Computed values

Ag3Cu3Pt (Cmcm), +0.5% biaxial strain in the (100) plane
functional: r2SCAN
a-axis length: 3.939 Å
cell length b: 26.13 Å
c-axis lattice parameter: 3.975 Å
volumetric mass density: 11.52 g cm⁻³
mean nearest-neighbor separation: 2.633 Å
shortest center-to-vertex distance in the Cu coordination polyhedron: 2.470 Å

PtI2Br (C2/c)
functional: HSE06
a-axis length: 7.348 Å
cell length b: 12.10 Å
c-axis lattice parameter: 13.30 Å
volumetric mass density: 6.101 g cm⁻³
mean nearest-neighbor separation: 2.538 Å
angle β between the conventional lattice vectors a and c: 103.2 deg

B1 hafnium mononitride
functional: r2SCAN
a-axis length: 4.525 Å
volumetric mass density: 13.80 g cm⁻³
mean nearest-neighbor separation: 2.263 Å
experimental value: a = 4.525 Å, density = 13.7 g/cm³ (cubic, approximate)

α-zinc phosphide, under 10 GPa
functional: r2SCAN
a-axis length: 7.758 Å
c-axis lattice parameter: 10.92 Å
volumetric mass density: 5.217 g cm⁻³
mean nearest-neighbor separation: 2.284 Å
shortest center-to-vertex distance in the Zn coordination polyhedron: 2.267 Å
longest Zn bond length in the first coordination shell: 2.476 Å
experimental value: Zn3P2 (P42/nmc) at ambient pressure: density = 4.485 g/cm³ (300 K, pycnometry); Zn3P2 (tetragonal, P42/nmc) at ambient pressure: a = 8.1, c = 11.45 Å

MnTe2 (Cmce), +0.8% biaxial strain in the (001) plane
functional: rev-vdW-DF2
a-axis length: 3.812 Å
cell length b: 6.497 Å
c-axis lattice parameter: 12.50 Å
volumetric mass density: 6.653 g cm⁻³
mean nearest-neighbor separation: 2.660 Å
shortest center-to-vertex distance in the Mn coordination polyhedron: 2.660 Å
experimental value: unstrained MnTe2 (Pa-3): density = 6.15 g/cm³ (from lattice constant)

Te2Se (R3m)
functional: HSE06+D3
a-axis length: 4.038 Å
c-axis lattice parameter: 19.58 Å
volumetric mass density: 6.021 g cm⁻³
mean nearest-neighbor separation: 2.868 Å
shortest center-to-vertex distance in the Se coordination polyhedron: 2.814 Å
longest Se bond length in the first coordination shell: 2.814 Å

Cu2Sn2Te3 (P21/c), at 4 GPa
functional: PBEsol
a-axis length: 6.403 Å
cell length b: 8.719 Å
c-axis lattice parameter: 6.755 Å
volumetric mass density: 7.917 g cm⁻³
mean nearest-neighbor separation: 2.665 Å
shortest center-to-vertex distance in the Cu coordination polyhedron: 2.603 Å

BaMgSeSO8 (R3)
functional: HSE06
a-axis length: 4.975 Å
c-axis lattice parameter: 22.63 Å
volumetric mass density: 4.115 g cm⁻³
mean nearest-neighbor separation: 1.710 Å
shortest center-to-vertex distance in the Se coordination polyhedron: 1.634 Å
longest Se bond length in the first coordination shell: 1.652 Å